Simulation summary

compound, symmetry, system, method, remark, result, measured
Pb2SnSSe2, "P-3m1, No. 164", -, r²SCAN, -, theoretical VBM–CBM gap 0.3 eV, -
Ti4Sc2O11, "C2/m, No. 12", -, GGA-PBEsol, -, theoretical VBM–CBM gap 2.6 eV, -
Sc4AsP2Te, Cmmm, -, PET-OMat-S (machine-learned potential), -, K0 85 GPa, -
Mg2ScWS5O, P1, -, GGA-PBEsol, -, polycrystalline P-wave velocity 5.639 km s⁻¹; transverse acoustic velocity vT in polycrystalline form 3.064 km s⁻¹; θD from elastic constants 388.4 K, -
NiPdTe4, "P2/m, No. 10", -, HSE06+D3(BJ), -, D(E) averaged from about 0.4 eV below to about 0.4 eV above EF 0.402 states/eV per atom, -
AlGa2InSb2As2, "Cm, No. 8", -3% [001] uniaxial strain, PBE0+SOC, -, theoretical VBM–CBM gap 1.3 eV, -
Co2MnGe, "Fm-3m, No. 225", -4.5% (001) biaxial strain, PET-OMat-S (machine-learned potential), -, average volume per atom 11 Å3/atom, -
AlAgGeS4, "I-4, No. 82", -, HSE, -, lowest optical phonon frequency at Γ (imaginary shown as negative) 61.20 1/cm, -
V4Mg2CN, "P-3m1, No. 164", -, SCAN, -, ΔHf -0.5 eV/atom, -
Fe2Si, "P-3m1, No. 164", -0.5% (0001) biaxial strain, SevenNet-l3i5 (machine-learned potential), without LO-TO splitting, top zone-centre optical mode 360 1/cm, -
KBeBr3, Cmc21, -, PET-OMat-S+D3(BJ) (machine-learned potential), doubtful: it relaxed to a cell whose proportions differ from the given one's by over 8%, average volume per atom 29 Å3/atom, -
Rh2Ta, "Cmcm, No. 63", "under biaxial strain of -3.6% in the (010) plane, other dimensions fixed", r²SCAN, -, mean nearest-neighbor separation 2.616 Å; shortest bond length from Ta to its first coordination sphere 2.602 Å; distance from Ta to its farthest first-shell neighbor 3.003 Å, -
CuAuSc2, "Fm-3m, No. 225", -, HSE, -, average volume per atom 18 Å3/atom, -
beta-Ga2O3, -, at 5 GPa, PET-OMat-S (machine-learned potential), -, average volume per atom 11 Å3/atom, "Ga2O3 (C2/m) at ambient pressure: volume = 10.44 Å³/atom (273 K, diffraction)"
IrPd7, "Fm-3m, No. 225", -, TM, -, average volume per atom 15 Å3/atom, -
Ba2InTaO6, Fm-3m, -, r2SCAN+D3(BJ)-ATM, -, average volume per atom 14 Å3/atom, -
Zn3Cd2Se2Te3, "R3m, No. 160", -, MGGAC, -, reciprocal of the direction-averaged inverse hole effective mass 0.403 m_e, -
ordered Cd0.4Zn0.6Se, "Imm2, No. 44", -, r²SCAN, -, average volume per atom 25 Å3/atom, -
Al3BN4, "P-43m, No. 215", +1% (110) biaxial strain, GGA-PBEsol, -, lowest optical phonon frequency at Γ (imaginary shown as negative) 328.3 1/cm; average high-frequency dielectric constant 4.923; isotropically averaged refractive index n(λ → ∞) 2.219, -
Ca2La4Ge2ON, I4/mmm, -, PET-OMat-S (machine-learned potential), -, lowest optical phonon frequency at Γ (imaginary shown as negative) -26.75 1/cm, -
AlRu2Mn, "R-3m, No. 166", -, r²SCAN, -, D(E) averaged from about 0.4 eV below to about 0.4 eV above EF 0.505 states/eV per atom; maximum spin magnetic moment on a single atom 3.028 Bohr magnetons, -
Ge2Si, "I41/amd, No. 141", -1% (110) biaxial strain, r²SCAN, -, out-of-plane strain normal to (110) 0.706 %, -
In2ZnAu, "P63/mmc, No. 194", -, optB88-vdW, -, D(E) averaged from about 0.2 eV below to about 0.2 eV above EF 0.345 states/eV per atom, -
LaTiBiO6, P312, -, TASK, -, conduction-band effective mass 0.82 m_e, -
Cd3SnSSe3, "R3m, No. 160", at 1 GPa, r²SCAN, -, (V − V0)/V0 -1.419 %, -
ZrScRh10, C2/m, -, HSE, -, D(E) averaged from about 0.4 eV below to about 0.4 eV above EF 0.760 states/eV per atom; mixing energy relative to ZrRh5 and ScRh5 in the Cmmm structure 1.595 meV per atom, -
Al2Ga3P3Sb2, "Imm2, No. 44", "under biaxial strain of -3% in the (001) plane, other dimensions fixed", r²SCAN, without LO-TO splitting, top zone-centre optical mode 448 1/cm, -
ZnAg2Au, "I-4m2, No. 119", -, HSEsol, -, average volume per atom 16 Å3/atom, -
NbTaAgLiO6, "R3, No. 146", -, GGA-PBEsol, -, average high-frequency dielectric constant 6.173; isotropically averaged refractive index n(λ → ∞) 2.485; double refraction (ne − no) -0.056, -
BaC2N2S2, "C2/c, No. 15", -, GGA-PBEsol, -, average volume per atom 21 Å3/atom, volume = 21.29 Å³/atom (diffraction)
NiAs2, "Pnnm, No. 58", in the NiP2 lattice, TM, -, D(E) averaged from about 0.2 eV below to about 0.2 eV above EF 0.276 states/eV per atom, -
AlIn2NAs2, "P3m1, No. 156", -, SevenNet-l3i5 (machine-learned potential), -, average volume per atom 23 Å3/atom, -